Computed values

Ni4CoFe2 (space group Imm2)
functional: HSE12s
net magnetic moment μ: 1.68 Bohr magnetons per atom

SnNi7 (space group P-6m2)
functional: DFT-PBEsol
net magnetic moment μ: 0.29 Bohr magnetons per atom

ZnNiFe2P (space group P4/mmm)
functional: PBEsol+SOC
remark: not the ground state
net magnetic moment μ: 0.78 Bohr magnetons per atom

NiPt (space group R-3m), spin-polarized, FM
functional: WC
net magnetic moment μ: 0.45 Bohr magnetons per atom
observed: Ni0.5Pt0.5 (alloy, Fm-3m): saturation moment per atom = 0.22 μB (average moment per atom)

MoNbBa2O6 (space group Fm-3m), 20 GPa
functional: WC
remark: not the ground state
net magnetic moment μ: 0.00 Bohr magnetons per atom

MnCr2SiSe6 (space group R3), +2% biaxial strain in the (0001) plane
functional: DFT-PBEsol
net magnetic moment μ: 0.94 Bohr magnetons per atom

Sn3CoNi3 (space group Cm)
functional: DFT (LDA)
net magnetic moment μ: 0.16 Bohr magnetons per atom

MnCr3Te4 (space group P-42m)
functional: DFT (LDA)
net magnetic moment μ: 0.07 Bohr magnetons per atom

NiCo7Ir2 (space group P3m1)
functional: DFT (LDA)
net magnetic moment μ: 1.14 Bohr magnetons per atom

RuPtPdCu (space group F-43m)
functional: SCAN+rVV10
net magnetic moment μ: 0.71 Bohr magnetons per atom

MnCa2SbO6 (space group C2/m), shear strain of +3.6% between the [001] and [010] directions
functional: AK13
remark: not the ground state
net magnetic moment μ: 0.40 Bohr magnetons per atom

C10H12Cl2CuN4O2 (space group P-1)
functional: GAM
net magnetic moment μ: 0.03 Bohr magnetons per atom

CoCdF5 (space group Immm), spin-polarized, FM
functional: DFT-HSE06
net magnetic moment μ: 0.57 Bohr magnetons per atom

Fe3Sn (space group P63/mmc), +1% biaxial strain in the (10-10) plane
functional: HSEsol
net magnetic moment μ: 2.14 Bohr magnetons per atom
observed: Fe3Sn (P63/mmc): net moment = 1.7 μB/atom (at 2 K, by SQUID magnetometry, on a single crystal)

Ni7Fe6Pt (space group P4/mmm), 1.5 GPa
functional: DFT-r2SCAN
net magnetic moment μ: 1.58 Bohr magnetons per atom

SnAuCo2 (space group P4/mmm), +2% (100) biaxial strain
functional: PBEsol+SOC
net magnetic moment μ: 0.31 Bohr magnetons per atom

CuNiCo (space group P3m1)
functional: DFT (LDA)
net magnetic moment μ: 0.69 Bohr magnetons per atom

Ba3Fe3Si2TaO14 (space group P321), spins 120° order
functional: PBEsol+U
net magnetic moment μ: 0.00 Bohr magnetons per atom

Sr2LuFeO6 (space group Fm-3m)
functional: DFT-HSE06
remark: not the ground state
net magnetic moment μ: 0.30 Bohr magnetons per atom

CoRu3 (space group Immm)
functional: DFT-PBEsol
remark: doubtful: it relaxed to a cell whose proportions differ from the given one's by over 8%
net magnetic moment μ: 0.29 Bohr magnetons per atom

NbMnS4 (space group P2/m), with the lattice vectors of NbWS4
functional: rev-vdW-DF2
net magnetic moment μ: 0.35 Bohr magnetons per atom

alpha-oxygen (O)
functional: mBJ
net magnetic moment μ: 1.00 Bohr magnetons per atom

Co6AlGa (space group P4/mmm), +1.5% biaxial strain in the (110) plane, other dimensions held
functional: rMS-RPBEl
net magnetic moment μ: 1.11 Bohr magnetons per atom

Fe2RuCa3O9 (space group P4/mmm), with the lattice vectors of Sr3RuFe2O9
functional: PBEsol+SOC
net magnetic moment μ: 0.50 Bohr magnetons per atom

plutonium trifluoride (space group P63/mmc)
functional: DFT-HSE06
net magnetic moment μ: 1.25 Bohr magnetons per atom

Co3Al2 (space group R-3m), -0.8% uniaxial strain along [0001]
functional: DFT-PBEsol
net magnetic moment μ: 0.50 Bohr magnetons per atom

Co4MnTe6 (space group R-3), -3% (0001) biaxial strain
functional: DFT-HSE06
remark: not the ground state
net magnetic moment μ: 0.67 Bohr magnetons per atom

MnRb2Br4 (space group Fmmm), -2% axial strain in the [001] direction
functional: DFT-HSE06
net magnetic moment μ: 0.00 Bohr magnetons per atom

Al5Co (space group P-3m1), with the lattice vectors of PtAl5
functional: WC
net magnetic moment μ: 0.08 Bohr magnetons per atom

InCdTiCl6 (space group P312)
functional: PBEsol+U+SOC
net magnetic moment μ: 0.11 Bohr magnetons per atom

Ni2Co3Ru2 (space group R3m)
functional: DFT-PBEsol
remark: not the ground state
net magnetic moment μ: 0.74 Bohr magnetons per atom

Zn3Mn2Zr (space group P4/mmm), -1% (001) biaxial strain
functional: DFT-PBEsol
net magnetic moment μ: 0.00 Bohr magnetons per atom